Calculated properties

Formula; Space group; System; Functional; Remark; Result; experimental value
Sr4Sb2O; I4mm; +2% uniaxial strain along [001], other dimensions held; SevenNet-0+D3(BJ) (machine-learned potential); doubtful; "energy difference ΔE with respect to the unstrained lattice 2.527 meV atom⁻¹; axial stress under uniaxial loading (tensile positive) 1.271 GPa"; -
Ti3NiPd2Ge3; #38; -; MACE-MPA-0 (machine-learned potential); without LO-TO splitting; top zone-centre optical mode 255 cm^-1; -
CaZrN2; R-3m; at 3 GPa; PET-OMat-S (machine-learned potential); -; "directionally averaged lattice thermal conductivity κ_L at 300 K 12.21 W/m·K; κ_lat ⊥ c at 300 K 13.86 W/m·K; lattice contribution to the c-axis thermal conductivity at 300 K 8.894 W/m·K; average lattice thermal conductivity of the isotopically pure crystal at 300 K 12.53 W/m·K"; -
Co2HfSi2; #139; -; PBEsol; without LO-TO splitting; top zone-centre optical mode 536 cm^-1; -
ordered Cd0.8Zn0.2Te; #119; -; HSE06; -; calculated minimum vertical band gap 1.577 eV; Cd0.8Zn0.2Te (alloy, F-43m): band gap 1.57 eV (300 K, optical transmission cut-on)
Zr6AuAg; #200; -; r2SCAN+SOC; -; average DOS within approximately ±0.2 eV of the Fermi level 1.099 states/eV per atom; -
BaSrCa2P2O; #107; under uniaxial strain of +0.5% in the [001] direction; HISS; -; calculated bandgap energy 1.78 eV; -
Be2CdZn2S5; #160; -; r²SCAN; -; volume 18.5 Å3/atom; -
Sc3CuO; #221; -; HSE06; -; volume 16.3 Å3/atom; -
MgCd2S3; #119; -; DD-r2SCANH; -; calculated minimum vertical band gap 3.299 eV; -
KBTiO4; #82; -; PBEsol; -; static dielectric constant 10.1; -
CaSn2S3; #164; -; TM; -; volume 24.0 Å3/atom; -